compound	symmetry	theory	calculated band gap [eV]	lab value
InGaSeS$_2$	Cmc2$_1$, no. 36	HSE06+D3	2.1	-
LuSeCl	Pmmn, no. 59	r²SCAN+rVV10	2.5	-
RbGeI$_3$	P2$_1$2$_1$2$_1$, no. 19	HSE	2.8	-
Li$_2$ThBi$_2$	P-3m1, no. 164	r²SCAN+rVV10	0.7	-
Be$_3$Te$_2$I$_2$	I-42d, no. 122	HSE	3.4	-
Ir1 Li1 Se2	P6_3/mmc, No. 194	HSE	1.4	-
Cu$_2$SO$_4$	Fddd, no. 70	HSE	3.0	-
AsPSe$_3$	P2$_1$/c, no. 14	HSE	2.3	-
LaTeCl	Pnma, no. 62	r²SCAN	1.2	-
ScTi$_2$As$_3$Se$_6$	P-31m, no. 162	r²SCAN	0.0	-
In$_2$Ti$_4$N$_5$	P-3m1, no. 164	r²SCAN	0.0	-
LaNi$_4$Pb	F-43m, no. 216	r²SCAN+rVV10	0.0	-
K$_8$Nb$_2$O$_9$	P-1, no. 2	r²SCAN	2.1	-
LuNi$_3$Ru$_3$P$_4$	Pm, no. 6	GGA-PBEsol	0.0	-
chalcopyrite CuAlS$_2$	-	HSE06+D3	3.1	band gap = 3.5 eV (chalcopyrite)
ThPtInGe$_2$	I4mm, no. 107	r²SCAN+rVV10	0.0	-
InGeAsO6	P312	r²SCAN	2.7	-
Hg$_3$In$_2$Ga$_4$S$_{12}$	I-4, no. 82	HSE	2.5	-
Zn$_3$WCl$_{12}$	P-31m, no. 162	rev-vdW-DF2	1.7	-
cubic ZnIn2S4	Fd-3m	r²SCAN+rVV10	1.9	band gap = 2.0 eV (powder, UV-vis absorption edge)
RbAlMo$_2$O$_8$	P-3, no. 147	r²SCAN	4.5	-
OsSi$_4$P$_4$	P1, no. 1	HSE	2.1	-
tetragonal LiInO$_2$	-	DD-r²SCANH with spin-orbit coupling	4.5	optical gap = 4.0 eV (from a Tauc plot, at an unstated temperature, by diffuse reflectance, on a powder)
CaTaAs$_2$F$_{13}$	P1, no. 1	HSE	5.3	-
rhombohedral CuI	R-3m, no. 166	HSE06+D3	3.0	CuI (F-43m): band gap = 2.95 eV
alpha-LiGaO$_2$	-	DD-r²SCANH with spin-orbit coupling	7.6	LiGaO2 (Pna21): band gap = 5.6 eV (powder, optical band gap)
Gd6N	P-31m	r²SCAN	0.0	-
Li3AlSe3	P2221	HSE	3.8	-
Tl$_3$GaS$_3$	C2/c, no. 15	HSE	1.9	-
TlCl$_3$	Cmcm, no. 63	HSE	2.7	-
MgSb$_2$Se$_4$	Fd-3m, no. 227	HSE	1.3	-
NaMgH3	Pnma	HSE	4.6	-